Calculated properties

formula & space group & method & volume [Å³/atom] & experimental value \\
\hline
Y₂Mo₃Si₄ & P2₁/c & LDA & 16.1 & - \\
Ti₅TaC₃ & C2/m & r²SCAN & 13.4 & - \\
ErPdAs & P63/mmc & r²SCAN & 19.5 & - \\
tricalcium tellurate & R3̄ & r2SCAN+rVV10 & 13.9 & - \\
Ba2Cu3VS6 & C2/c & r²SCAN & 22.0 & - \\
ordered Ga₀.₅Al₀.₅Cl₂ & Pnna & r2SCAN+rVV10 & 26.2 & - \\
chromium monoarsenide & P6₃/mmc & r²SCAN & 16.7 & CrAs (Pnma): volume 15.57 Å³/atom (diffraction) \\
Mo₄Cr₃ & I4/mmm & r²SCAN & 14.4 & - \\
RaFe₂(PO₄)₂ & P2₁/c & r2SCAN+U & 13.7 & - \\
ordered InSb₀.₂₅As₀.₇₅ & P4̄3m & r2SCAN+rVV10 & 29.7 & - \\
antifluorite dirubidium selenide & - & r2SCAN+rVV10 & 42.3 & volume 42.97 Å³/atom (diffraction) \\
Ca3MgTe4 & Cmmm & r2SCAN+rVV10 & 30.6 & - \\
Sc₂Fe & I4/mmm & r²SCAN & 18.6 & - \\
LiZr₄N₅ & I4/m & r²SCAN & 11.7 & - \\
ordered TiGe₀.₂₅Si₁.₇₅ & P1̄ & r²SCAN & 14.4 & - \\
HfTeSe & P3m1 & r2SCAN+rVV10 & 28.1 & - \\
TlAgCd₂Se₄ & Cm & r²SCAN & 29.0 & - \\
Ba₃AgSn₃ & Imm2 & r2SCAN+rVV10 & 36.6 & - \\
Ge₃As₂Se₆ & R3̄m & r2SCAN+rVV10 & 22.4 & - \\
Y₈Sc₇InO₂₄ & P1̄ & r2SCAN0 & 12.2 & - \\
Zn2BeO3 & Cmc21 & r2SCAN+rVV10 & 9.8 & - \\
delafossite copper(I) ferrite & R3̄m & r²SCAN & 11.3 & volume 11.41 Å³/atom (diffraction) \\
CrHf7O16 & P1 & r2SCAN0 & 11.2 & - \\
BaSrMgTeO₆ & F4̄3m & r²SCAN & 12.9 & - \\